Calculated properties

* MnNiSe2O8 (P-3m1, no. 164): MACE-MPA-0 (machine-learned potential) (remark: not the ground state) bulk modulus 85 GPa
* SrPtGa (P213, no. 198): LAK near-Fermi-level density of states (DOS, window half-width ≈ 0.4 eV) 0.464 states/eV per atom
* MgCd2Zn3S6 (P3m1), +2% biaxial strain in the (11-20) plane, other dimensions held: DFT (r2SCAN) me* 0.19 m_0
* GaAl5P6 (P31m), +0.5% uniaxial strain along [11-20]: DFT (PBEsol) unit cell dimension a 6.680 Å, c-axis lattice parameter 6.332 Å, density ρ 2.641 g/cm³, average distance from each atom to its closest neighbor 2.365 Å, shortest Ga–neighbor distance in the first coordination shell 2.361 Å, maximum distance from Ga to its first-shell neighbors 2.366 Å
* SrCuBr4 (I4/mcm, no. 140): DFT (LDA) (remark: doubtful: it includes the strain energy of another functional's geometry) ΔHf -1.50 eV atom⁻¹
* ilmenite-type ZnSnO3 (R-3, no. 148), [0001] axis strained uniaxially by +0.5%: DFT (r2SCAN) unit cell dimension a 5.304 Å, c-axis lattice parameter 14.15 Å, density ρ 6.709 g/cm³, average distance from each atom to its closest neighbor 2.036 Å, shortest Zn–neighbor distance in the first coordination shell 2.034 Å, maximum distance from Zn to its first-shell neighbors 2.297 Å [lab value: unstrained ZnSnO3 (R-3): a = 5.284, c = 14.091 Å (powder, X-ray diffraction)]
* CoPdSi (P4/nmm, no. 129): MS-B86bl ΔHf -0.42 eV atom⁻¹
* LiFeI4 (P2/m, no. 10): HSEsol calculated bandgap energy 0.82 eV
* ZrB12 (Fm-3m, no. 225): hybrid DFT (HSE06) calculated bandgap energy 0.00 eV [lab value: band gap 0 eV (a metal, no gap)]
* Au2CdGeS4 (Pmn21, no. 31), (100) plane strained biaxially by -1.6%: PET-OMat-S (machine-learned potential) cell volume per atom 24.5 Å³ per atom
* Bi2AsSe2 (C2/m), at 4 GPa: DFT (LDA) calculated bandgap energy 0.00 eV
* Fe7Ni (Pmmm, no. 47), (100) plane strained biaxially by -2%: EAM (force field) strain energy 4.712 meV atom⁻¹, half-trace of the in-plane stress tensor (compression negative) -3.312 GPa
* ScNi2Cd (Fm-3m, no. 225), constrained to the ScPd2Cd lattice: revTPSS near-Fermi-level density of states (DOS, window half-width ≈ 0.2 eV) 0.789 states/eV per atom, average electron speed at the Fermi level 4.440 10⁵ m/s, maximum spin magnetic moment on a single atom 0.000 μ_B
* SmPdGe (Cmcm): PET-OMat-S (machine-learned potential) ΔHf -0.91 eV atom⁻¹
* KCuBi2O2S2 (P-4m2, no. 115): rev-vdW-DF2 cell volume per atom 18.8 Å³ per atom
* VMnFeGa (F-43m, no. 216), [111] axis strained uniaxially by +3.6%: PET-OMat-S (machine-learned potential) cell volume per atom 12.2 Å³ per atom
* Mo3Ru4Zn (R-3m, no. 166): DFT (r2SCAN) cell volume per atom 14.4 Å³ per atom
* CrFCl2 (Immm, no. 71), (001) plane strained biaxially by -1%: hybrid DFT (HSE06) calculated bandgap energy 3.45 eV
* A-site-ordered spinel CuInCr4Se8, magnetic configuration: parallel: DFT (PBEsol) cell volume per atom 20.7 Å³ per atom
* alpha-NbPd3, (001) plane strained biaxially by -2.4%: SCAN cell volume per atom 14.8 Å³ per atom [lab value: unstrained NbPd3 (I4/mmm): volume 14.90 Å³/atom (diffraction)]
* HfTiIr4Zn2 (I-4m2, no. 119), (001) plane strained biaxially by +0.8%: DFT (r2SCAN) near-Fermi-level density of states (DOS, window half-width ≈ 0.4 eV) 0.370 states/eV per atom, strain energy 1.158 meV atom⁻¹, half-trace of the in-plane stress tensor (compression negative) 1.859 GPa
* Sr2WAgO6 (C2/m, no. 12), [001] axis strained uniaxially by +2.4%: TM calculated bandgap energy 0.00 eV
* Hg3STe2 (P3m1, no. 156): PET-OMAD-S (machine-learned potential) shear modulus (VRH average) 11.66 GPa, VRH-averaged elastic modulus E 32.13 GPa, stiffness matrix element C11 58.78 GPa, stiffness matrix element C12 38.41 GPa, stiffness matrix element C13 31.64 GPa, stiffness matrix element C33 74.89 GPa
* Mo3CrN4 (R-3m, no. 166): WC (remark: doubtful) magnetic moment per atom 0.34 μ_B/atom